First-principles data

formula, space group, system, functional, remark, result, lab value
Cu2GeSe3, Cmc21, -0.5% biaxial strain in the (010) plane, r²SCAN, -, calculated lowest direct bandgap 0.189 eV, unstrained Cu2GeSe3 (Imm2): band gap = 0.78 eV
orthorhombic ordered In0.5Al0.5N, Pca2_1, -, PBE0, -, calculated lowest direct bandgap 3.402 eV, "In0.5Al0.5N (alloy, wurtzite, P63mc): optical gap = 2.56 eV (film, sputtered on sapphire, degenerate n-type 10^20-10^21 cm-3, Burstein-Moss shifted)"
Cd4ZnSe5, I-4, -, r2SCANh, -, calculated lowest direct bandgap 1.659 eV, -
monoclinic MgV2O6 (magnesium metavanadate), C2/m, -, HSE06, -, calculated lowest direct bandgap 4.290 eV; optical transition energy (median) 7.589 eV, -
monoclinic ordered As2Te1.5S1.5, Cm, -1.2% equibiaxial strain in (001), rev-vdW-DF2, -, calculated lowest direct bandgap 0.769 eV, -
trigonal Zn3Hg2MgTe6, P3m1, -1.2% equibiaxial strain in (10-10), HSEsol, -, calculated lowest direct bandgap 1.040 eV, -
triclinic C12H12N2Po2, P-1, -, HSE06+D3, -, calculated lowest direct bandgap 1.653 eV, -
trigonal ordered In0.25Ga0.375Al0.375Sb, P3m1, -, r2SCANh, -, calculated lowest direct bandgap 0.755 eV, -
cubic AuIF6, Fm-3m, -, WC, -, calculated lowest direct bandgap 1.534 eV, -
C2N2Te3, Pnma, +2.4% biaxial strain in the (100) plane, rVV10, -, calculated lowest direct bandgap 1.299 eV, -
orthorhombic N2O (dinitrogen oxide), Pnma, at 2 GPa, HSE06+D3, -, calculated lowest direct bandgap 7.566 eV, -
trigonal ordered Cd0.5Zn0.5Se, P3m1, -3.6% equibiaxial strain in (0001), r²SCAN, -, calculated lowest direct bandgap 1.089 eV, "unstrained Cd0.5Zn0.5Se (alloy, F-43m): band gap = 2.1 eV (experimental value quoted from Adachi's 2009 compilation)"
tetragonal SrC4O4 (strontium squarate), I4_1/amd, lattice parameters set to CaC4O4 values, HSE06, -, calculated lowest direct bandgap 5.465 eV, -
akimotoite (MgSiO3), R-3, -1.5% uniaxial strain along [1-100], HSE06, -, calculated lowest direct bandgap 8.403 eV; ΔE vs. the undeformed cell 2.603 meV atom⁻¹; longitudinal stress in uniaxial tension (+) or compression (−) -6.102 GPa, "unstrained MgSiO3 (enstatite, Pbca): band gap = 8.8 eV (300 K, normal-incidence specular reflectance)"
LiH3O2, C2/m, -0.75% biaxial strain in the (001) plane, HSE06+D3, -, calculated lowest direct bandgap 7.075 eV; hole effective mass (harmonic mean over directions) 3.173 m₀; ΔE vs. the undeformed cell 0.241 meV atom⁻¹; average of the two in-plane principal stresses (tension taken as positive) -0.475 GPa, -
tetragonal Cr2PbSrO8, I-4m2, lattice parameters set to SrCaCr2O8 values, HSE06, -, calculated lowest direct bandgap 3.588 eV; C11 150.4 GPa; C12 29.91 GPa; C13 57.51 GPa; C33 226.6 GPa; C44 21.37 GPa, -
triclinic VNb3O10, P1, +0.8% equibiaxial strain in (001), HSE06, -, calculated lowest direct bandgap 3.521 eV, -
triclinic Ga2In2B4AsP7, P1, "32% unlike-species pairs, P1 ordering", HSE06, doubtful: a label or description may not fit the structure that was computed, calculated lowest direct bandgap 1.073 eV, -
monoclinic C10H9NO2, P2_1, at 1 GPa, r2SCAN+D4, -, calculated lowest direct bandgap 3.176 eV, -
ordered Hf0.25Zr0.25Ti0.5Se2, -, "2D sheet, +1% in-plane uniaxial strain perpendicular to the shortest lattice vector, other dimensions fixed", TASK, -, calculated lowest direct bandgap 0.509 eV, -
monoclinic PtSe2O8, C2/m, -, HSE06, -, calculated lowest direct bandgap 3.924 eV, -
orthorhombic LiTaO3 (lithium metatantalate), Pnma, at 3 GPa, DD-r2SCANH, -, calculated lowest direct bandgap 5.083 eV, LiTaO3 (R3c) at ambient pressure: smallest direct gap = 4.9 eV (298 K)
orthorhombic Au2CaSiS4, I222, -, DD-r2SCANH, -, calculated lowest direct bandgap 3.450 eV, -
hexagonal dilithium peroxide, -, -1.5% equibiaxial strain in (10-10), PBEsol, -, calculated lowest direct bandgap 2.186 eV, "unstrained LiO (P63/mmc): optical gap = 3.0 eV (powder, 295 K, UV/Vis diffuse reflectance)"
orthorhombic TaGaBa4O8, Cmmm, -, r²SCAN, -, calculated lowest direct bandgap 3.809 eV, -
triclinic ordered CsAl0.5Ga0.5C2O6, P-1, uniaxially strained by +1% along [100], HSE06, -, calculated lowest direct bandgap 6.131 eV; optical transition energy (median) 14.78 eV, -
rhombohedral Zn4NaAs3, R-3m, uniaxially strained by -1.6% along [11-20], HSE06, -, calculated lowest direct bandgap 0.810 eV; ΔE vs. the undeformed cell 2.085 meV atom⁻¹; longitudinal stress in uniaxial tension (+) or compression (−) -1.755 GPa, -
WS2, P-6m2, at 1.5 GPa, r2SCAN+rVV10, -, calculated lowest direct bandgap 1.986 eV, "WS2 (P63/mmc) at ambient pressure: smallest direct gap = 1.98 eV (300 K, A exciton transition energy, exciton binding not added)"
tetragonal ordered Hf0.5Ti0.5SiO4, I-4m2, -, HSE06, -, calculated lowest direct bandgap 4.402 eV, -
HfSTe, P3m1, -, HSE06+D3(BJ), -, calculated lowest direct bandgap 1.111 eV, -
triclinic C12H10Cl2HgN2O4, P-1, -3% equibiaxial strain in (001), r2SCANh, -, calculated lowest direct bandgap 3.485 eV, -
tetragonal ordered Sn0.75Si0.25O2, I-42m, lattice parameters set to Zr3SiO8 values, r²SCAN, -, calculated lowest direct bandgap 1.851 eV, -